Simulation summary

Formula  Symmetry  Case  Theory  Remark  Result  observed
Co5Ge2Si3  P4/mmm  +2.25% biaxial strain in the (001) plane, other dimensions held  PBEsol  -  density of states within about 0.2 eV of the Fermi energy 0.687 states/eV per atom; spin polarization P close to the Fermi level -29.40 %; largest atomic spin magnetic moment 0.599 μ_B; strain-induced change in total energy 14.54 meV per atom; half-trace of the in-plane stress tensor (compression negative) 8.635 GPa  -
ZrTiSi2O8  P321  P321 order with 0% unlike pairs  PBE  -  atomic volume 19.9 Å³/atom  -
Mn2BiCl  P3m1  at 3 GPa  PBE  -  atomic volume 21.9 Å³/atom  -
Hf4NbC5  R-3m  -  PW91  -  calculated band gap E_g 0.00 eV  -
monoclinic W2TiRuO8  Cm  -  r2SCAN  -  density of states within about 0.4 eV of the Fermi energy 0.266 states/eV per atom  -
gallium(II) sulfide  -  isolated sheet, biaxial in-plane strain ε = -1.2%  r2SCAN+D4  -  strain-induced change in total energy 3.310 meV per atom; avg. in-plane σ_2D (tension > 0) -1.475 N/m  -
In2WO6  P42/mnm  +2% biaxial strain in the (001) plane, other dimensions held  PET-MAD-S 1.6 (machine-learned potential)  -  strain-induced change in total energy 11.98 meV per atom; half-trace of the in-plane stress tensor (compression negative) 7.425 GPa  -
monoclinic GeZn2O3  Cm  -  RPBE  -  atomic volume 13.7 Å³/atom  -
Pb3Zr2TiO9  Amm2  -  AM05  -  directionally averaged hole effective mass (harmonic mean) 0.570 m₀  -
orthorhombic In2AlP2Sb  Imm2  -3% biaxial strain parallel to (001), zero out-of-plane strain  PBE0  -  calculated smallest valence-to-conduction band gap at the same k-point 1.960 eV  -
rhombohedral SZO  R3m  -  WC  -  directionally averaged hole effective mass (harmonic mean) 1.302 m₀  -
orthorhombic perovskite sodium antimonate  -  Pnma symmetry before optimization  vdW-DF2  doubtful: it includes the strain energy of another functional's geometry  heat of formation -1.39 eV per atom  -
ZrSnSe4  -  isolated sheet, biaxial in-plane strain ε = +0.8%  PBE+SOC  -  vacuum work function 5.82 eV  -
trigonal GaAl2N3  P-3m1  -  mBJ  -  calculated smallest valence-to-conduction band gap at the same k-point 3.996 eV  GaAl2N3 (alloy, P63mc): band gap 4.87 eV (film, optical transmittance and reflectance)
hexagonal hafnium monocarbide  P-6m2  -  r2SCAN  doubtful: it includes the strain energy of another functional's geometry  energy relative to the P63mc phase 222.3 meV per atom  -
β-cobalt  -  -  PBEsol  -  ρ_calc 9.404 g/cm³; average nearest-neighbor distance 2.451 Å; cell length a 3.466 Å; ⟨d⟩ from the Co site to its 12 NNs 2.451 Å  density 8.8 g/cm³ (fcc, 298 K), a = 3.554 Å (fcc, powder, in Co-W compact annealed at 800 C, X-ray diffraction)
Ga2SiO5  Pnma  -  MACE-MPA-0 (machine-learned potential)  -  VRH shear modulus G 60.47 GPa; Hill-averaged Young's modulus 156.3 GPa; Poisson's ratio (Hill) 0.292; longitudinal sound speed in the polycrystalline material 6.853 km/s; speed of sound (shear waves, polycrystal) 3.712 km/s; Debye characteristic temperature from elastic data 543.1 K  -
Cu3Au-type MnZn3  -  ferromagnetic (110) planes stacked antiferromagnetically  RPBE  -  density of states within about 0.4 eV of the Fermi energy 0.443 states/eV per atom; largest atomic spin magnetic moment 3.080 μ_B  MnZn3 (α): ordered moment 2.5 μB (for Mn, neutron diffraction)
rhombohedral HgZnSSe  R3m  -  PBE  -  cell length a 4.106 Å; lattice parameter c 20.63 Å; ρ_calc 6.235 g/cm³; average nearest-neighbor distance 2.486 Å; shortest center-to-vertex distance in the Se coordination polyhedron 2.467 Å; longest Se bond length in the first coordination shell 2.654 Å  -
monoclinic In7AlN8  Pm  -  PBE  -  calculated band gap E_g 0.00 eV  -
L12 ZrIr3  -  -  MACE-MPA-0 (machine-learned potential)  -  longitudinal sound speed in the polycrystalline material 5.306 km/s; speed of sound (shear waves, polycrystal) 3.065 km/s; Debye characteristic temperature from elastic data 403.0 K  -
rhombohedral TiTa3NbC5  R3m  (10-10) in-plane biaxial strain of +0.75%  PBE  -  density of states within about 0.2 eV of the Fermi energy 0.314 states/eV per atom; strain-induced change in total energy 2.343 meV per atom; half-trace of the in-plane stress tensor (compression negative) 4.543 GPa  -
AgCuO  Cmme  at 5 GPa  PBEsol  -  frequency of the lowest Γ-point optical mode (negative values denote imaginary frequencies) 19.02 cm-1  -
V2MoRu3Si3  Amm2  -  BLYP  -  atomic volume 14.6 Å³/atom  -
cubic SrTiO3  Pm-3m  -  LDA+U  -  atomic volume 11.7 Å³/atom  volume 11.85 Å³/atom (diffraction)
hexagonal CoRhAs  P-62m  pressure: 6 GPa  r2SCAN  -  density of states within about 0.2 eV of the Fermi energy 0.592 states/eV per atom; spin polarization P close to the Fermi level -60.54 %; largest atomic spin magnetic moment 1.442 μ_B  -
bismuth(III) telluride  -  isolated sheet  r2SCAN+D3(BJ)  -  calculated band gap E_g 1.29 eV  -
orthorhombic CoMnAs2  Pmn21  -  PBE  -  density of states within about 0.2 eV of the Fermi energy 0.831 states/eV per atom; spin polarization P close to the Fermi level -63.33 %; largest atomic spin magnetic moment 1.506 μ_B  -
cubic NaSb  F-43m  -  PBE  -  atomic volume 42.7 Å³/atom  NaSb (P21/c): volume 29.80 Å³/atom (diffraction)
Mo3Sb7  Im-3m  +1% uniaxial strain along [111]  r2SCAN  -  atomic volume 22.4 Å³/atom  -
In2TeSe  -  isolated sheet  PBEsol+D3(BJ)  doubtful  ionization potential 5.63 eV  -
rhombohedral ScInN2  R-3m  (11-20) in-plane biaxial strain of +3%  PBEsol  -  out-of-plane strain normal to (11-20) -1.491 %  -